Compound	Space group	System	Functional	Remark	Volume [Å³ per atom]	experimental value
cubic boron arsenide	-	-2.4% biaxial strain in the (001) plane	RPBE	-	13.9	unstrained BAs (F-43m): volume 13.63 Å³/atom (diffraction)
Cu3Sn	P63/mmc	-	r2SCAN meta-GGA	-	14.1	Cu3Sn (Cmcm): volume 14.28 Å³/atom (293 K, diffraction)
β-indium monoselenide	-	at 2 GPa	PBE+D3(BJ)	-	27.6	-
HgZn2STe2	P3m1	-	PET-OMat-S (machine-learned potential)	-	28.6	-
In2GaAl3N6	Cm	-	DFT (PBEsol)	-	12.1	-
WMo3	C2/m	-1.5% biaxial strain in the (010) plane	EAM (force field)	-	15.5	-
ScInO3	R32	R32 order with 88% unlike pairs	DFT (PBEsol)	-	12.2	-
SnGeSi2O8	Immm	-	SevenNet-0 (machine-learned potential)	-	9.6	-
NiGa2O4	I4/mmm	-	DFT (PBEsol)	doubtful	10.2	-
EuGeN2	P3m1	-	DFT (PBE)	-	16.2	-
ZrNbSi4	P2/c	-	SevenNet-0 (machine-learned potential)	-	15.7	-
bismuth-IV	-	-0.75% biaxial strain in the (100) plane	DFT (PBEsol)	-	30.5	unstrained Bi (R-3m): volume 34.99 Å³/atom (4 K, diffraction)
Pd2GeSi	Pmc21	-2% uniaxial strain along [001]	DFT (PBEsol)	-	15.1	-
Ru6GeAs	R-3m	-	PET-OMat-S (machine-learned potential)	-	14.3	-
In2NAs	P3m1	-	PET-OMAD-S (machine-learned potential)	-	21.4	-
PbGe	P3m1	-	DFT (PBEsol)	-	26.4	-
PbAl2S4	Cccm	-2% biaxial strain in the (001) plane	PET-OMat-S (machine-learned potential)	-	23.2	-
SnSiO4	P-421m	-	rigid-ion Morse (force field)	-	10.1	-
GeSi3	P-4m2	+2.4% biaxial strain in the (100) plane	DFT (PBE)	-	22.1	-
Cd4S2SeTe	R3m	-2% biaxial strain in the (0001) plane	Stillinger-Weber (force field)	-	26.9	-
pyrochlore Lu2Zr2O7	-	-	DFT (PBE)	-	13.1	-
copper	-	-	CHGNet 0.3.0 (machine-learned potential)	-	11.8	volume 11.83 Å³/atom (diffraction)
FeVCrO4	Imma	-	PBE+U	-	11.3	-
La2Ag4MgIn	P4/mmm	-	PET-MAD-S 1.6 (machine-learned potential)	-	23.5	-
LaPt2Si2	I4/mmm	-	DFT (PBE)	-	18.5	-
KFeHf2O6	Amm2	-	DFT (PBEsol)	-	13.6	-
Ag3Cu3Sn2	Amm2	+0.8% biaxial strain in the (001) plane	DFT (PBEsol)	-	16.3	-
Nb2CO	P3m1	-	DFT (PBE)	-	13.8	-
FeRh2Ni	P-6m2	-	PET-OMat-S (machine-learned potential)	-	12.5	-
InGaO3	Cm	-3% uniaxial strain along [010]	PET-OMAD-S (machine-learned potential)	-	11.8	unstrained InGaO3 (P63/mmc): volume 11.42 Å³/atom (diffraction)
AgH4AsO4	P2/m	-	PBE+D3(BJ)	-	10.0	-
Y2NBr3	Ibam	at 1.5 GPa	r2SCAN meta-GGA	-	23.8	-